According to DFT-PBEsol, orthorhombic Ti2FeIr2PdZnGa (I212121) (uniaxial strain ε = -1.2% along [100]) has a unit cell dimension a of 5.816 Å, a lattice constant b of 5.749 Å, a unit-cell edge length c of 12.98 Å, a calculated density of 11.90 g/cm³, a mean nearest-neighbour (NN) spacing of 2.577 Å and a distance from zinc to the closest atom in its first coordination shell of 2.585 Å.
At the hybrid DFT (HSE06) level, tetragonal MgIn2SiN4 (I-42m) (+1.6% equibiaxial strain in (001)) shows a unit cell dimension a of 4.858 Å, a unit-cell edge length c of 8.810 Å, a calculated density of 5.400 g/cm³, a mean nearest-neighbour (NN) spacing of 1.909 Å, a distance from silicon to the closest atom in its first coordination shell of 1.766 Å and a maximum distance from Si to its first-shell neighbors of 1.766 Å.
At the DFT-PBEsol level, monoclinic MnPt2Pd8 (C2/m) (spin-paired calculation) shows a unit cell dimension a of 13.91 Å, a lattice constant b of 3.838 Å, a unit-cell edge length c of 6.081 Å, a calculated density of 13.72 g/cm³ and a mean nearest-neighbour (NN) spacing of 2.669 Å.
At the HSE06+D3 level, triclinic C22H24S2 (P-1) shows a unit cell dimension a of 4.529 Å, a lattice constant b of 7.633 Å, a unit-cell edge length c of 13.24 Å, a calculated density of 1.302 g/cm³, a mean nearest-neighbour (NN) spacing of 1.166 Å and a distance from sulfur to the closest atom in its first coordination shell of 1.720 Å.
According to DFT (r2SCAN), orthorhombic HfTiPt3Ni3 (Fmmm) (under an applied pressure of 6 GPa) has a unit cell dimension a of 7.510 Å, a lattice constant b of 7.648 Å, a unit-cell edge length c of 15.08 Å, a calculated density of 15.14 g/cm³, a mean nearest-neighbour (NN) spacing of 2.613 Å and a distance from nickel to the closest atom in its first coordination shell of 2.598 Å.
At the DFT (r2SCAN) level, trigonal Zn4S2SeTe (P3m1) shows a unit cell dimension a of 3.985 Å, a unit-cell edge length c of 26.18 Å, a calculated density of 4.909 g/cm³ and a mean nearest-neighbour (NN) spacing of 2.394 Å.
At the r²SCAN+rVV10 level, monoclinic Ge2H4O2SSe (Pc) shows a unit cell dimension a of 5.571 Å, a lattice constant b of 6.245 Å, a unit-cell edge length c of 8.718 Å, a calculated density of 3.395 g/cm³, a mean nearest-neighbour (NN) spacing of 1.614 Å and an angle between the a and c axes of the conventional cell of 109.5 °.
According to HSE06+D3, PSF3 (Pmn21) (at 2 GPa) has a unit cell dimension a of 6.332 Å, a lattice constant b of 5.725 Å, a unit-cell edge length c of 4.593 Å, a calculated density of 2.394 g/cm³, a mean nearest-neighbour (NN) spacing of 1.599 Å and a distance from sulfur to the closest atom in its first coordination shell of 1.856 Å.
At the DFT (r2SCAN) level, trigonal Ba2CoZnO2S2 (P3m1) (+3.6% equibiaxial strain in (0001)) shows a unit cell dimension a of 4.198 Å, a unit-cell edge length c of 11.52 Å, a calculated density of 4.678 g/cm³, a mean nearest-neighbour (NN) spacing of 2.198 Å, a distance from oxygen to the closest atom in its first coordination shell of 1.835 Å and a maximum distance from O to its first-shell neighbors of 1.876 Å.
At the DFT (r2SCAN) level, trigonal Ta3Cr2Mo4 (P-3m1) (uniaxial strain ε = +0.75% along [1-100]) shows a unit cell dimension a of 4.470 Å, a unit-cell edge length c of 8.095 Å, a calculated density of 12.28 g/cm³, a mean nearest-neighbour (NN) spacing of 2.660 Å, a distance from tantalum to the closest atom in its first coordination shell of 2.679 Å and a maximum distance from Ta to its first-shell neighbors of 2.774 Å.
At the r²SCAN+D3(BJ) level, triclinic C10H16N2O2 (P-1) shows a unit cell dimension a of 5.534 Å, a lattice constant b of 6.748 Å, a unit-cell edge length c of 7.065 Å, a calculated density of 1.368 g/cm³, a mean nearest-neighbour (NN) spacing of 1.089 Å and a distance from carbon to the closest atom in its first coordination shell of 1.083 Å. When it is measured, a = 5.706, b = 6.76, c = 7.077 Å (single crystal, 150 K, single-crystal X-ray diffraction, on the paper's own axes).
At the DFT (r2SCAN) level, monoclinic ordered WGe0.75Si1.25 (Cm) (+1.2% equibiaxial strain in (010)) shows a unit cell dimension a of 8.033 Å, a lattice constant b of 4.586 Å, a unit-cell edge length c of 9.328 Å, a calculated density of 10.57 g/cm³, a mean nearest-neighbour (NN) spacing of 2.627 Å and a distance from silicon to the closest atom in its first coordination shell of 2.612 Å.